Computed values

Within PBEsol, O3-ScNaO2 (at 4 GPa) (remark: doubtful) is found to have a frequency of the lowest Γ-point optical mode (negative values denote imaginary frequencies) of 193.3 1/cm, an average κ_L at 300 K of 14.94 W m⁻¹ K⁻¹, a phonon thermal conductivity κ_ph in the plane normal to c at 300 K of 18.32 W m⁻¹ K⁻¹, a c-axis lattice thermal conductivity at 300 K of 8.197 W m⁻¹ K⁻¹ and a κ_l,avg (300 K, no isotope scattering) of 14.95 W m⁻¹ K⁻¹.

Within r2SCAN, Ca3SiN (space group Pm-3m) (on the lattice of Ca3GeN) (remark: doubtful) is found to have a dimensionless electron–phonon coupling λ_el-ph of 0.412.

When InP (F-43m) is measured, the highest zone-centre phonon is 304 cm⁻¹ (at room temperature, by Raman scattering, on a single crystal). Within PBEsol, zinc-blende InP (space group F-43m) (-0.5% uniaxial strain along [111]) (remark: without LO-TO splitting) is found to have a maximum zone-center phonon frequency (no LO-TO splitting) of 298 1/cm.

cubic Mg2KRbF6 (space group Fm-3m, cubic) was studied in PBE+D4, where its ΔE_f equals -3.26 eV atom⁻¹.

Within r2SCAN, monoclinic NbLaSe4 (space group C2/c, monoclinic) is found to have a calculated E_gap of 0.28 eV.

Within vdW-DF-cx, NiCu3 (space group Pm-3m) is found to have a volume of 11.1 Å³ per atom.

Within SCAN, tetragonal LaC2 is found to have a density of states N(E) averaged over approximately E_F ± 0.2 eV of 0.322 states/eV per atom and a Fermi velocity averaged over the Fermi surface of 7.605 10⁵ m/s.

Within PBEsol, antiperovskite PbSr3O is found to have a calculated E_gap of 0.00 eV.

tetragonal AlGaSb2 (space group P-4m2, tetragonal) (+2.25% biaxial strain in the (001) plane) was studied in PBEsol, where its volume equals 29.6 Å³ per atom.

tetragonal Al2IrTi (space group I-4m2, tetragonal) was studied in r2SCAN (remark: without LO-TO splitting), where its maximum zone-center phonon frequency (no LO-TO splitting) equals 380 1/cm.

α-NiS (space group P63/mmc) (-2.4% uniaxial strain along [1-100], other dimensions held) was studied in PBEsol, where its dimensionless electron–phonon coupling λ_el-ph equals 0.712 and its electronic mean free path at T = 300 K equals 3.280 nm.

cubic FeMg2Br6 (space group Fm-3m, cubic) was studied in SevenNet-0 (machine-learned potential), where its frequency of the lowest Γ-point optical mode (negative values denote imaginary frequencies) equals -145.1 1/cm.

Within SevenNet-0 (machine-learned potential), L21-AlNi2Ti is found to have a ΔE_f of -0.66 eV atom⁻¹.

Within AM05, cubic ZnAgP (space group F-43m, cubic) is found to have a volume of 17.1 Å³ per atom.

rhombohedral SnPbTe2 (space group R-3m, rhombohedral) was studied in LDA, where its calculated E_gap equals 0.27 eV.

In the lab, Zn2SiO4 (willemite, R-3) shows a band gap of 5.4 eV. Zn2SiO4 (space group Fd-3m) was studied in revPBE, where its calculated lowest direct bandgap equals 2.678 eV.